We ran GGA-PBEsol on VNiGa (space group P63/mmc) and found that its B_0 is 189 GPa.
Measurements on NbS2 (3-layer polytype, R3m) find a bulk modulus of 57 GPa (powder X-ray diffraction in a diamond anvil cell to 14 GPa). We ran rVV10 on niobium disulfide (space group Pa-3) and found that its B_0 is 116 GPa.
When Na3Ca3Sb2Bi (space group P-62m) is calculated with GGA-PBEsol, the B_0 is 33 GPa.
When In4GaBN6 (space group P3) is calculated with GFN1-xTB (tight binding), the B_0 is 100 GPa.
When ordered Mg₃Ga₀.₅Al₀.₅ (space group P4/mmm) is calculated with GGA-PBEsol, the B_0 is 46 GPa.
When TiSn2NbSe8 (space group P3m1) (on the lattice of TiSn2NbS8) is calculated with rVV10, the B_0 is 78 GPa.
We ran GGA-PBEsol on HfTi4W5 (space group P4/mmm) and found that its B_0 is 198 GPa.
We ran PET-OMat-S (machine-learned potential) on Sn₂Ba₄As₅ (space group P2/m) and found that its B_0 is 32 GPa.
We ran GGA-PBEsol on In₂Pu (space group Fd-3m) and found that its B_0 is 64 GPa.
We ran BEEF-vdW on IrFe₃ (space group P4/mmm) and found that its B_0 is 194 GPa.
We ran GGA-PBEsol on Co₃Sr₂Sb₄ (space group P-4m2) and found that its B_0 is 73 GPa.
We ran PET-OMAD-S (machine-learned potential) on ordered In₀.₈Al₀.₂P₀.₆As₀.₄ (space group Imm2) and found that its B_0 is 63 GPa.
We ran PET-MAD-S 1.6 (machine-learned potential) on PdPt₇ (space group Fm-3m) and found that its B_0 is 209 GPa.
When Sn₃Cd₂S₃Se₂ (space group R-3m) is calculated with MACE-MPA-0 (machine-learned potential), the B_0 is 58 GPa.
We ran r2SCAN meta-GGA on SnCo₂Mg₂ (space group P4/mbm) (remark: doubtful) and found that its B_0 is 77 GPa.
When W₈V₃Ti (space group P-4m2) is calculated with PET-OMat-S (machine-learned potential), the B_0 is 211 GPa.